First-principles data

compound  space group  case  method  calculated band gap [eV]  expt.
rock-salt CsBr  Fm-3m  at 3 GPa  PBE0  6.60  CsBr (Pm-3m) at ambient pressure: band gap = 7.3 eV
beta-PbF<sub>2</sub>  -  -  GW (G0W0 from PBE)  6.26  band gap = 5.0 eV (cubic)
SnSiGeO<sub>6</sub>  P1  -1.5% biaxial strain in the (001) plane  r²SCAN+rVV10  3.67  -
GeSnO<sub>3</sub>  Pm-3m  -  HSE06@PBE  3.26  -
SrTiO3  R3m  -  r2SCAN meta-GGA  2.28  SrTiO3 (perovskite, Pm-3m): band gap = 3.25 eV (ellipsometry)
ordered Hg<sub>0.25</sub>Mg<sub>0.75</sub>S<sub>0.5</sub>Se<sub>0.5</sub>  P3m1  -  TPSS  1.26  -
ZrN  P63/mmc  -3% biaxial strain in the (0001) plane  WC  0.00  unstrained ZrN (Fm-3m): band gap = 0 eV (a metal, no gap)
InGa5As5Sb  P3m1  -1.2% biaxial strain in the (0001) plane  r2SCAN meta-GGA  0.00  -
Ba3SrTe4  Pm-3m  -2% uniaxial strain along [110]  DFT-LDA  1.66  -
hcp Ir  P6<sub>3</sub>/mmc  +1% biaxial strain in the (0001) plane  r2SCAN meta-GGA  0.00  unstrained Ir (fcc, Fm-3m): band gap = 0 eV (a metal, no gap)
La<sub>2</sub>O<sub>3</sub>  P-3m1  on the lattice of Y2O3  HSE06@PBE  5.21  unstrained La2O3 (hexagonal, P-3m1): band gap = 5.8 eV
HfSiC2  P63mc  +0.8% biaxial strain in the (0001) plane  DFT (PBE)  1.09  -